First-principles data

| compound | symmetry | system | measured | theory | result |
|---|---|---|---|---|---|
| magnesium germanium nitride (MgGeN<sub>2</sub>) | No. 156 | - | MgGeN2 (Pna21): band gap = 4.28 eV (film, optical transmittance) | DFT (PBE) | theoretical bandgap energy 0.17 eV |
| Zn2Ge2As3P | C2 | - | - | r2SCAN meta-GGA | mass per unit volume 5.053 g/cc; average nearest-neighbour interatomic distance 2.386 Å; unit cell dimension a 12.40 Å; b 5.626 Å; lattice constant c 5.605 Å; β (conventional cell) 116.6 ° |
| Ba<sub>2</sub>PtAuAs<sub>2</sub> (barium platinum gold arsenide) | No. 187 | - | - | DFT (PBEsol) | unit cell dimension a 4.399 Å; lattice constant c 9.373 Å; mass per unit volume 8.633 g/cc; average nearest-neighbour interatomic distance 2.827 Å; minimum nearest-neighbour distance 2.540 Å |
| Bi1 Sb1 Se3 | - | free-standing 2D crystal | - | HSE06 hybrid DFT | E<sub>vac</sub> − E<sub>VBM</sub> 6.03 eV |